Within OFR2, the point defect Hᵢ in nickel diphosphide (NiP₂) (Pnnm, #58) is found to have a change of the cell's net moment with one H atom added of 0.00 μB.
Tl₃Si₂₆ (P-3m1, #164) was studied in r2SCAN+rVV10, where its energy of formation equals 0.04 eV/atom.
Within hybrid DFT (HSE06), KSm₂AsS₂ (P-3m1, #164) (remark: 4f levels left out) is found to have a computed band gap of 1.22 eV.
Within r2SCAN+rVV10, NiMn₃O₈·4H₂O (P-1, #2) is found to have a shear modulus of 26 GPa and a Young's modulus of 65 GPa.
Bi₁₀MnTe₇ (C2/m, #12) was studied in r2SCAN+rVV10, where its energy of formation equals -0.20 eV/atom.
Within DFT (r2SCAN), Sc₆Hf₃Ge₂C₆ (C2/m, #12) is found to have a density of 6.25 g/cm³, an energy above competing phases of 62 meV/atom, a cohesive energy of 6.52 eV/atom and a states at Fermi level of 0.23 per eV per atom.
Within r2SCAN+rVV10, Co₃IrGe₃Sb₆Se₃ (R-3, #148) is found to have an energy of formation of -0.25 eV/atom.
the (0001) Ta₄NbRe₅ surface (R-3m, #166) was studied in DFT (r2SCAN), where its surface energy equals 3.65 J/m2.
KInSe (Cmcm) was studied in r2SCAN+rVV10, where its shear modulus equals 14 GPa and its Young's modulus equals 36 GPa.
the (110) Cu₂WO₄ surface (I4₁/amd, #141) (on: cation) was studied in r2SCAN+U+rVV10, where its adsorption energy of CO on a metal or metalloid ion equals -1.06 eV.
K₂(NO₂)(NO₃) (Pmc2₁, #26) was studied in DFT (r2SCAN), where its energy of formation equals -1.01 eV/atom.
Within r2SCAN+rVV10, kotoite (magnesium orthoborate) is found to have a volume of 9.2 Å³/atom. Experimentally, it has a volume of 9.29 Å³/atom (diffraction).
Sr₂Al₂O₅ (Ima2, #46) was studied in DFT (r2SCAN), where its volume equals 12.4 Å³/atom.
Within hybrid DFT (HSE06), Sc₂₃SnSe₂₄S₂₄ (P-1, #2) is found to have a computed band gap of 0.37 eV.
Within DFT (r2SCAN), the (211) Zn₂GeS₄ surface (I-42m, #121) is found to have a surface energy of 0.51 J/m2.
Within r2SCAN+U, with Pr³⁺ and U = 5 eV, Pr₃RhTe₄ (I-42d, #122) (U: 5, valence: 3) is found to have a band gap with the 4f electrons by r2SCAN+U of 0.34 eV.
Within DFT (r2SCAN), Sc₂NiAs (Amm2, #38) is found to have an energy of formation of -0.99 eV/atom.
Ca₄Bi₂O₉ (P-3c1, #165) was studied in DFT (r2SCAN), where its net moment equals 0.00 μB/atom.
Within DFT (r2SCAN), the (001) KGd(CO₃)₂ surface (C2/c, #15) (remark: perhaps lowered by a distortion) is found to have a surface energy of 0.30 J/m2.
Bi2Mg16Cd7Te23 (P1) was studied in r2SCAN with spin-orbit coupling, where its spin splitting at the conduction edge in r2SCAN equals 298 meV, its linear coefficient of the conduction edge's spin splitting in r2SCAN equals 1.36 eV Å, its share of Rashba's pattern in the conduction edge's spins in r2SCAN equals 0.00 %, its share of the conduction edge's spins on one axis in r2SCAN equals 55 %, its overall share of the conduction edge's spins on one axis in r2SCAN equals 55 % and its valley splitting of the valence edge in r2SCAN equals 0.000 meV.
AlB2-type VB2 (P6/mmm) was studied in revTPSS, where its volume equals 7.7 Å³/atom. Experiment gives it a volume of 7.93 Å³/atom (295 K, diffraction).
MgCu (P63/mmc) was studied in DFT (r2SCAN), where its volume equals 15.4 Å³/atom.
Within r2SCANh, Zn3Be12PtSe16 (I-42m) (no spin) is found to have a computed band gap of 0.96 eV.
Within DFT (r2SCAN), ScNi₄Si (P-6m2, #187) is found to have a net moment of 0.00 μB/atom.
Within DFT (r2SCAN), CaGdTl2 (P4/mmm) is found to have a volume of 28.1 Å³/atom.
lead dioxide (PbO₂) (Pbca, #61) was studied in DFT (r2SCAN), where its density equals 10.46 g/cm³, its energy above competing phases equals 38 meV/atom and its cohesive energy equals 3.76 eV/atom. Experiment gives PbO2 (P42/mnm) a cohesive energy of 970.7 kJ/mol (298.15 K, atomisation enthalpy at 298 K). Experiment gives PbO2 (β, P42/mnm) a density of 9.375 g/cm³ (single crystal).
BaSr₇Cu₄(NO₄)(AsO₄)₇ (Pm, #6) was studied in r2SCAN+U, where its volume equals 15.3 Å³/atom.
Within DFT (r2SCAN), Lu₄Co₇Ga (P-3m1, #164) is found to have a bulk modulus of 115 GPa.
Within r2SCAN+rVV10, the (1-10) Sb₂SeBr₄ surface (P1, #1) is found to have a surface energy of 0.23 J/m2.
LiSr2(SO4)2(OH) (P1) was studied in DFT (PBEsol), where its shear modulus equals 25 GPa and its Young's modulus equals 63 GPa.
Sc6InGa (P-6m2) was studied in DFT (r2SCAN), where its largest atomic moment equals 0.45 μB, its magnetisation equals 0.25 T, its size of the spin polarisation at Fermi level equals 78 % and its lead of parallel spins over the best other order equals 12 meV per magnetic atom.
K₄PbF₆ (R-3c, #167) was studied in r2SCAN+rVV10, where its bulk modulus equals 30 GPa.